Calculated properties

At the HSE06 level, orthorhombic KCuZrSe3 (Cmcm, No. 63) shows a theoretical least direct gap of 1.01 eV and a theoretical band gap with spin-orbit coupling of 0.96 eV. When it is measured, the band gap is 0.9 eV (powder, diffuse reflectance).
According to HSE06, monoclinic SnGeSi2H4 (Pm, No. 6) has a theoretical least direct gap of 1.81 eV and a theoretical band gap with spin-orbit coupling of 1.78 eV.
According to HSE06, triclinic CuAlMo2O8 (P-1, No. 2) has a theoretical least direct gap of 3.75 eV and a theoretical band gap with spin-orbit coupling of 3.57 eV.
According to r²SCAN+rVV10, orthorhombic lead monoxide (PbO) (Aem2, No. 39) has a theoretical least direct gap of 2.58 eV. Experimentally, PbO (P4/nmm) has a smallest direct gap of 2.84 eV (300 K, optical absorption).